First-principles data

GGA-PBE run on HfCo2Ge2 [I4/mmm] finished: bulk modulus = 167 GPa
GGA-PBE run on trigonal Be₂MoC₂ [P-3m1] finished: bulk modulus = 259 GPa
r²SCAN run on hexagonal BiZnNa [P6₃mc] finished: bulk modulus = 39 GPa
r²SCAN run on rhombohedral barium magnesium carbonate [R-3] finished: bulk modulus = 77 GPa; vs measured: BaMg(CO3)2 (R-3c): bulk modulus 66.2 GPa (single crystal, single-crystal X-ray diffraction in a diamond-anvil cell)
GGA-PBE run on orthorhombic Rh₃Li [Imm2] finished: bulk modulus = 181 GPa
r²SCAN run on hexagonal SnIrGd [P-62m] finished: bulk modulus = 127 GPa
r²SCAN run on cubic MgY₃ [Pm-3m] finished: bulk modulus = 36 GPa
r²SCAN+rVV10 run on rhombohedral UTlS₃ [R-3] finished: bulk modulus = 33 GPa